DFT results

Crystal	Symmetry	System	experimental value	Method	Remark	Result
La8LuSc7SbAsSe12S8Br2	P1	neutral Sc vacancy	-	r2SCAN	-	change of the net moment by a vacancy 1 μB
SnV2O6	C2/m, No. 12	-	-	r2SCAN	-	volume 14.3 Å³ per atom
Ba2MgHgP2F2	P-4m2, No. 115	-	-	r2SCAN+rVV10	-	formation energy -2.13 eV per atom
AcVO4	I41/amd	-	-	DD-RSH-CAM with spin-orbit coupling	-	theoretical excess of the least direct gap over the band gap by DD-RSH-CAM 0.14 eV
RbAuSe	Cmcm, No. 63	-	-	HSE06	-	theoretical least direct gap 2.99 eV; theoretical band gap with spin-orbit coupling 2.55 eV
Cr4ZrN5	R-3m	-	-	r2SCAN	-	formation energy -1.02 eV per atom
MgSnF4	P-1, No. 2	-	-	r2SCAN	-	formation energy -3.09 eV per atom
α-Sr2CrO4	-	-	-	r2SCAN+U	-	density 5.29 g/cm³; energy above competing phases 8 meV/atom
K2W2O7	Cmce, No. 64	-	-	an optimally tuned hybrid with spin-orbit coupling	-	theoretical band gap 6.65 eV
Ti6Sn4W3MoO32 (1-12) surface	P1, No. 1	-	-	r2SCAN+rVV10	from the mean of two faces 0.3 eV apart; a learned potential puts a cut that couldn't be used 0.34 J/m² lower	semilocal electron affinity 5.64 eV; semilocal ionisation energy 8.11 eV
Dy3Sc2Ga3O12	Ia-3d	-	-	r2SCAN	-	shear modulus 83 GPa; Young's modulus 214 GPa
TiO(SO4)	Pnma, No. 62	-	-	HSE06	-	theoretical least direct gap 4.96 eV
ThNi2Si2C	I4/mmm, No. 139	-	-	r2SCAN	-	density 7.99 g/cm³; cohesive energy 5.99 eV/atom; states at Fermi level 0.44 per eV per atom
NaBa3Cu3P3	R3m, No. 160	-	-	r2SCAN+rVV10	-	shear modulus 17 GPa; Young's modulus 43 GPa
HfCo3B2 (20-21) surface	P6/mmm, No. 191	NSP calculation	-	r2SCAN	-	work function 4.47 eV
BiRhO3	R-3	-	BiRhO3 (Pnma): band gap 1.3 eV (powder, diffuse reflectance)	HSE06	-	theoretical band gap 2.57 eV
Ni14Cu10Ag3	P-3m1, No. 164	-	-	r2SCAN	-	volume 11.7 Å³ per atom
Cu2SiSe3	Cc, No. 9	-	-	HSEsol	-	formation energy -0.43 eV per atom
K2MgHg2S4	Ibam	-	-	r2SCAN+rVV10	-	magnetic moment 0.00 μB per atom
TiTaW6Hg	P4/nmm, No. 129	-	-	r2SCAN	-	magnetic moment 0.00 μB per atom
RbHf4Ta2N9	P-1, No. 2	-	-	r2SCAN	-	density 8.24 g/cm³; energy above competing phases 40 meV/atom; cohesive energy 6.87 eV/atom
anatase TiO2 (101) surface	I4_1/amd, No. 141	slab: large	-	the study of adsorption in BEEF-vdW (on RPBE's structures)	-	spread of the adsorption energy of H2O over BEEF-vdW's ensemble 0.24 eV; spread of the adsorption energy of NH3 over BEEF-vdW's ensemble 0.23 eV; spread of the adsorption energy of H2O less that of NH3 over BEEF-vdW's ensemble 0.03 eV
YScRh2Te2	I-42d, No. 122	-	-	HSE06's gap, shifted by Allen-Heine-Cardona theory (PBEsol) and a learned potential's expansion (of a structure that only it relaxed)	-	theoretical band gap at 300 K 0.92 eV
NaNi2Si2	I4/mmm	-	-	r2SCAN	-	magnetic moment 0.00 μB per atom